First-principles data

DFT-HSE06 gives LiNa3O4Sr2 in Cm (-1% biaxial strain in the (100) plane) a computed energy gap of 4.4 eV.
N12 gives AgCuMg4 in P4/mmm a computed energy gap of 0.0 eV.
DFT-HSE06 gives Bi2CaMg3N6 in P1 a computed energy gap of 1.6 eV.
DD-r²SCANH predicts that strontium disulfide in C2/c has a computed energy gap of 3.1 eV. Experimentally, SrS2 (C2/c) has a band gap of 2.47 eV (nanostructure, diffuse reflectance).
DFT-HSE06 gives anti-rutile dititanium nitride a computed energy gap of 0.0 eV.
r²SCAN+D3(BJ) gives BrH3S in R3m (-3% uniaxial strain along [1-100]) (remark: doubtful: it relaxed to a cell whose proportions differ from the given one's by over 8%) a computed energy gap of 4.8 eV.
DD-PBE0 gives GaNOZn in Pca21 a computed energy gap of 3.0 eV.
DFT-HSE06 gives As2CrHf in P-3m1 (-1% biaxial strain in the (0001) plane) a computed energy gap of 0.0 eV.
DSH gives ordered Ba0.25Ca0.75Te in Cmmm a computed energy gap of 2.7 eV.
r²SCAN-L predicts that ordered Pt3Si1.5Ge0.5 in C2/m has a computed energy gap of 0.0 eV.
HSE12s gives stannite copper cadmium germanium selenide (-0.8% uniaxial strain along [100]) a computed energy gap of 1.2 eV. When unstrained Cu2CdGeSe4 (tetragonal stannite, I-42m) is measured, the band gap is 1.2 eV (single crystal, 300 K, optical absorption).
HSE03 predicts that B2 iron monosilicide (at 3 GPa) has a computed energy gap of 0.0 eV. In experiments on FeSi (cubic, P213) at ambient pressure, the band gap is 0.06 eV (single crystal, electrical resistivity).
DFT-HSE06 predicts that silicon in P21/m (at 6 GPa) has a computed energy gap of 0.7 eV. Measurements on Si (adamantine, Fd-3m) at ambient pressure find a band gap of 1.12 eV (300 K).
HLE17 predicts that F6GaY in R-3 has a computed energy gap of 8.4 eV.
DFT-HSE06 predicts that Br4Cl2Rb2Zr in C2/m has a computed energy gap of 4.0 eV.
DFT-r2SCAN predicts that HfTiCu4In2 in P4/mmm has a computed energy gap of 0.0 eV.
optB86b-vdW predicts that CS3Sc4 in I4/mmm has a computed energy gap of 0.0 eV.
DFT-r2SCAN gives NbTa2W5 in Pmm2 a computed energy gap of 0.0 eV.
DFT-HSE06 predicts that BaO6SnTe in P-6c2 (on the lattice of BaGeTeO6) has a computed energy gap of 5.2 eV.
DFT-r2SCAN gives AlCdGaNa2S8Zn3 in P1 a computed energy gap of 2.8 eV.
DFT-HSE06 gives GaAlN2 in P4/nmm (at 8 GPa) a computed energy gap of 3.6 eV.
HSEsol gives BaSSe in Cmcm a computed energy gap of 1.8 eV.
DFT (LDA) predicts that germanium oxide in I41/amd has a computed energy gap of 2.5 eV. Experiment gives GeO2 (rutile, P42/mnm) a band gap of 4.6 eV.
DD-RSH-CAM predicts that calcium tin oxide in R-3 (+2% biaxial strain in the (0001) plane) has a computed energy gap of 6.0 eV. As measured, unstrained CaSnO3 (R-3) has a band gap of 4.4 eV (powder, optical absorption).
GW (G₀W₀@HSE06) gives CaGeSe2 in Pm a computed energy gap of 1.2 eV.
DD-RSH-CAM gives Mg2ZnCdPt2O8 in Imm2 (-0.5% uniaxial strain along [010]) a computed energy gap of 4.0 eV.
DFT-PBEsol predicts that ordered Mg0.5Zn0.5Ga3 in P4/mmm has a computed energy gap of 0.0 eV.
DFT-HSE06 predicts that In4Rb3Se4Tl in Cm has a computed energy gap of 0.2 eV.
r²SCANh gives MgMoO6RaSr in F-43m a computed energy gap of 3.3 eV.
DFT-HSE06 predicts that TaCo2Al2 in Fmmm has a computed energy gap of 0.0 eV.
DFT-HSE06 predicts that AgCuGe2La in I-4m2 has a computed energy gap of 0.0 eV.
DFT-HSE06 gives IrRhRuW in F222 a computed energy gap of 0.0 eV.